Calculated properties

According to r²SCAN+rVV10, SiC (P-6m2) (+3.6% biaxial strain in the (0001) plane, other dimensions held) has a strain energy of 73.62 meV/atom and a mean in-plane normal stress in the tension-positive convention of 21.49 GPa.
At the SevenNet-0+D3(BJ) (machine-learned potential) level, Cu2Cd3Sn3O8 (C2) (remark: doubtful: it relaxed to a cell whose proportions differ from the given one's by over 8%) shows a Voigt–Reuss–Hill shear modulus of 12.39 GPa, a polycrystalline Young's modulus (Hill) of 34.73 GPa, a Poisson's ratio (Hill) of 0.402, a vL (polycrystal) of 3.373 km s⁻¹, an aggregate shear-wave velocity VS of 1.369 km s⁻¹ and a θD from elastic constants of 187.6 K.
At the PET-OMAD-S (machine-learned potential) level, CdZnTiSe4 (I-4) (+3% biaxial strain in the (001) plane) shows a mean atomic volume of 25.9 A^3/atom.
According to DFT-r2SCAN, ScLuBiAlO6 (R3) has a Voigt–Reuss–Hill shear modulus of 74.02 GPa, a polycrystalline Young's modulus (Hill) of 193.0 GPa, a C11 of 302.1 GPa, a C12 of 150.7 GPa and a C13 of 100.4 GPa.
According to PET-MAD-S 1.6 (machine-learned potential), InAuSb2 (P3m1) has a mean atomic volume of 31.8 A^3/atom.
At the DFT-PBE level, CoNi3Si4 (R3) (shear strain of +6.75% between the [0001] and [11-20] directions) shows a near-Fermi-level density of states (DOS, window half-width ≈ 0.2 eV) of 0.325 states/eV per atom, a strain energy of 11.90 meV/atom and a shear stress component of 4.792 GPa.
According to DFT-PBEsol, titanium orthosilicate (P2) has a computed lowest direct bandgap of 4.008 eV.
At the CHGNet 0.3.0 (machine-learned potential) level, hafnium orthosilicate (F-43m) ((111) plane strained biaxially by +2%, remaining dimensions unchanged) shows a strain energy of 13.28 meV/atom and a mean in-plane normal stress in the tension-positive convention of 4.525 GPa.
At the DFT-r2SCAN level, InBBi2 (R3m) shows a near-Fermi-level density of states (DOS, window half-width ≈ 0.2 eV) of 0.492 states/eV per atom and a mean Fermi speed of 6.673 10⁵ m/s.
At the DFT (LDA) level, CoNiSi4 (R-3m) (+1% equibiaxial strain in (10-10)) shows a near-Fermi-level density of states (DOS, window half-width ≈ 0.2 eV) of 0.186 states/eV per atom.
At the DFT-r2SCAN level, wurtzite gallium(III) arsenide (P6_3mc) (+1.5% uniaxial deformation along [0001], cell otherwise fixed) (remark: without LO-TO splitting) shows a highest Γ-point phonon frequency of 268 cm⁻¹. Experimentally, GaAs (P63mc) has a highest zone-centre phonon of 267 cm⁻¹ (nanostructure, Raman scattering at room temperature).
At the DFT (LDA) level, ZrTiI8 (C2) (-1.5% equibiaxial strain in (100)) shows a strain energy of 2.398 meV/atom and a mean in-plane normal stress in the tension-positive convention of -0.675 GPa.